| formula | symmetry | measured | method | remark | result |
|---|---|---|---|---|---|
| rhombohedral FeF3 | R-3c | - | hybrid DFT (HSE06) | - | calculated Eg 5.55 eV |
| LiCuGe | F-43m | - | DFT (r2SCAN) | - | volume per atom 15.3 Å3/atom |
| CaHfO2(OH)2 | P21212 | - | r2SCAN+rVV10 | - | net magnetic moment μ 0.00 μB per atom |
| Cs3YF6 | P-1 | - | hybrid DFT (HSE06) | - | calculated minimum direct band gap 8.28 eV |
| YbLu2Te4 | C2/m | - | r2SCAN+rVV10 | - | density 7.60 g/cm³; E_compound − E_competing phases -2 meV per atom; cohesive energy 4.70 eV atom⁻¹; DOS at the Fermi level 0.34 per eV per atom |
| KNaEuNbO5 | P4/nmm | - | the Hubbard-I limit (on PBEsol, with multiplets scaled to measurement) | - | CT energy (filled bands → 4f) 3.0 eV; lanthanide valence in the Hubbard-I approximation 3 |
| TbFeO3 (terbium orthoferrite) | Pnma | - | r2SCAN+U | 4f moments left out | net magnetic moment μ 0.00 μB per atom |
| K2AgSb | Cmcm | - | hybrid DFT (HSE06) | - | calculated minimum direct band gap 1.95 eV |
| K2Ca2CuO2(CO3)2 | Cmce | - | r2SCAN linear response, mean field | - | linear-response MFA antiferromagnetic transition temperature T_N 425 K |
| Cs2Ag2La2BrCl9 | C2 | - | r2SCAN+rVV10 | - | volume per atom 28.2 Å3/atom |
| II-Ni4Nb2O9 | - | - | r2SCAN+U | - | enthalpy of formation -2.07 eV atom⁻¹ |
| CsAuO2 | Pnma | - | r2SCAN+rVV10 | - | volume per atom 24.3 Å3/atom |
| CsCdI3 (caesium cadmium triiodide) | Pnma | - | hybrid DFT (HSE06) | - | calculated minimum direct band gap 1.56 eV |
| CsPd5As3 | Cmcm | - | DFT (r2SCAN) | - | volume per atom 19.9 Å3/atom |
| Na5Pu3O12 | R-3 | - | DFT (r2SCAN) | - | largest atomic magnetic moment 1.77 μB; magnetic polarization J 0.21 T |
| MgRhPb | Pnma | - | DFT (r2SCAN) | - | density 9.68 g/cm³; cohesive energy 3.59 eV atom⁻¹; DOS at the Fermi level 0.38 per eV per atom |
| MnCr2TeS3 | Cm | - | DFT (r2SCAN) | - | largest atomic magnetic moment 4.30 μB; magnetic polarization J 0.93 T; lowest energy among non-FM spin configurations, referenced to FM 15 meV per magnetic atom |
| NbMo2CoB3 | Cmcm | - | DFT (r2SCAN) | - | calculated Eg 0.00 eV |
| MgAlV3N5 | P3m1 | - | DFT (r2SCAN) | - | volume per atom 8.6 Å3/atom |
| Ti5As6 | P-31c | - | DFT (r2SCAN) | - | enthalpy of formation -0.92 eV atom⁻¹ |
| ScVCO2 | P21/m | - | r2SCAN+rVV10 | - | calculated Eg 0.67 eV |
| KPbNbTcO6 | F-43m | - | HSE06+D3 | - | density 7.19 g/cm³ |
| K3GdCu2S4 | R-3m | - | DFT (r2SCAN) | - | largest atomic magnetic moment 6.97 μB; magnetic polarization J 0.00 T; lowest energy among non-FM spin configurations, referenced to FM -2 meV per magnetic atom |
| Fe2O3 | C2/m | Fe2O3 (R-3c): volume = 10.06 Å³/atom (diffraction) | HSE06+D3 | - | volume per atom 10.8 Å3/atom |
| SrHgSe2 | Pmc21 | - | r2SCAN+rVV10 | - | enthalpy of formation -1.30 eV atom⁻¹ |
| BeH2 (beryllium dihydride) | P3221 | BeH2 (amorphous): density = 0.65 g/cm³ (298 K) | hybrid DFT (HSE06) | - | calculated minimum direct band gap 7.54 eV; density 0.80 g/cm³ |
| Li3Fe2O5 | C2/m | - | r2SCAN+U | - | volume per atom 8.7 Å3/atom |
| (C2H3NCl2)(C3N3Cl3)(Cl2) | P1 | - | r2SCAN+D4 | - | volume per atom 18.1 Å3/atom |
| Ca3Ir4Sb4 | I-43m | - | DFT (r2SCAN) | - | enthalpy of formation -0.55 eV atom⁻¹ |
| Y2Pt2AgPb2 | P-4m2 | - | DFT (r2SCAN) | - | density 11.37 g/cm³; E_compound − E_competing phases 65 meV per atom; cohesive energy 4.78 eV atom⁻¹; DOS at the Fermi level 0.41 per eV per atom |
| Li3Rh2H9 | P-3m1 | - | DFT (r2SCAN) | - | enthalpy of formation -0.36 eV atom⁻¹ |
| Na2Cu2TiS4 | P42/mcm | - | r2SCAN+rVV10 | - | density 3.29 g/cm³; E_compound − E_competing phases 17 meV per atom; cohesive energy 4.18 eV atom⁻¹ |